Q: What does r2SCAN+rVV10 give for Cs3Ag3Sb2 (R-3m)?
A: The density ρ is 5.54 g cm⁻³, the decomposition energy (negative if stable) is -13 meV atom⁻¹ and the energy of cohesion is 2.60 eV/atom.

Task: estimate the r²SCAN result for TaNbSn (Cmcm).
Answer: mean atomic volume 19 Å^3/atom

Task: estimate the an optimally tuned hybrid (PBE-based, with a spin-orbit correction) result for ZnRe2O8 (P-3m1).
Answer: min. direct gap minus E_g (optimally tuned hybrid DFT) 0.04 eV

Q: What does r²SCAN give for La3Si2O8Cl (C2/c)?
A: The mean atomic volume is 15 Å^3/atom.
Experiment gives it a volume of 14.80 Å³/atom (diffraction).

Task: estimate the r²SCAN result for Tm3CuGeS7 (P63) (no spin).
Answer: E_f -1.6 eV/atom

Q: What does r2SCAN+D3 give for CdBrF (Pnma)?
A: The mean atomic volume is 22 Å^3/atom.

Task: estimate the r²SCAN result for Sc2Ni3Si (P63/mmc).
Answer: density ρ 5.98 g cm⁻³, decomposition energy (negative if stable) -37 meV atom⁻¹, energy of cohesion 5.18 eV/atom and Fermi-level density of states 0.45 per eV per atom

Q: What does r²SCAN give for TiWC2 (R-3m)?
A: The computed energy gap is 0.0 eV.

Task: estimate the GGA-PBE result for ordered Na0.5Li0.5WNF4 (P-4m2).
Answer: computed energy gap 2.4 eV

Task: estimate the HSE06 result for Li2ThF6 (Fm-3m).
Answer: mean atomic volume 11 Å^3/atom

Task: estimate the r²SCAN result for LiNbPtZn (F-43m).
Answer: net magnetic moment μ 0.0 μB per atom

Q: What does a calculation of effective masses (r2SCAN on HSE06+D3's structure, without spin-orbit coupling) give for ordered BiSI0.5Br0.5 (Pmm2)?
A: The lowest hole effective mass in any crystal direction is 0.49 m₀, the m_h* along the heaviest direction is 1.07 m₀, the VB1–VB2 splitting at the VBM is 0.35 eV, the smallest splitting between the lowest and next conduction bands near the conduction band minimum is 0.00 eV and the closest approach in energy of the top valence band to the next lower band around the VBM is 0.11 eV.